With PET-OMat-S (machine-learned potential), we obtain for Mn3CoNi4 (space group Cmmm) (+1.6% biaxial strain in the (001) plane) a cell volume per atom of 12.0 Å^3/atom. With PBEsol, we obtain for Zr$_{5}$C$_{2}$N$_{3}$ (space group R$\bar{3}$m, no. 166) (-3% (0001) biaxial strain) a cell volume per atom of 11.7 Å^3/atom. Experimentally, unstrained Li2MnO2 (P-3m1) has a volume of 9.38 Å³/atom (diffraction). With PBEsol+U, we obtain for 1T-Li$_{2}$MnO$_{2}$ (+1.5% uniaxial strain parallel to [0001]) a cell volume per atom of 9.4 Å^3/atom. With PBEsol, we obtain for PtNiGe$_{2}$ (space group Pmn2$_{1}$, no. 31) a cell volume per atom of 14.8 Å^3/atom.